First-principles data

NaCl-type uranium antimonide; r2SCAN meta-GGA; average DOS within approximately ±0.2 eV of the Fermi level 1.072 states/eV per atom; ⟨vF⟩ 1.460 10⁵ m/s; spin polarization around the Fermi energy 83.81 %; highest spin moment of any atom 2.737 μB; vs expt.: ordered moment 2.82 μB (rock-salt, for U, neutron scattering)
Zr3Pt4As4 (space group I-42m, tetragonal), keeping the Zr3Pt4Sb4 lattice; PET-OMat-S (machine-learned potential); bulk modulus B0 72 GPa
CSe2 (carbon diselenide) (space group P42/mnm, tetragonal); HSE06+D3; effective mass of electrons 1.22 m_0
CrCdO6I (space group P-31c, trigonal); PET-OMat-S (machine-learned potential); bulk modulus B0 107 GPa
In2CN2O2 (space group P-3m1); r2SCAN meta-GGA; formation energy per atom -0.88 eV atom⁻¹
TaNbNiAl (space group F-43m, cubic); GGA-PBEsol; bulk modulus B0 169 GPa
RuCoNiSi6 (space group Imm2); MACE-MPA-0 (machine-learned potential); formation energy per atom -0.40 eV atom⁻¹
C4H2N2Se4 (space group P21/c, monoclinic), at p = 4.5 GPa; rVV10; mean atomic volume 13.4 A^3/atom
TiMoPtSi3 (space group Amm2), +2.4% uniaxial strain along [001]; r2SCAN meta-GGA; calculated bandgap energy 0.00 eV
KTlAu2I4 (space group I222), -2.4% biaxial strain in the (010) plane; PET-MAD-S 1.6 (machine-learned potential); strain energy Es 2.404 meV atom⁻¹; average of the two in-plane principal stresses (tension taken as positive) -0.408 GPa
fluorite-type silica; vdW-DF2; mean atomic volume 8.4 A^3/atom; vs expt.: SiO2 (P3121): volume 12.62 Å³/atom (diffraction)
6H-zinc sulfide; MN12-SX; calculated Eg (direct) 3.130 eV; vs expt.: band gap 3.84 eV (6H)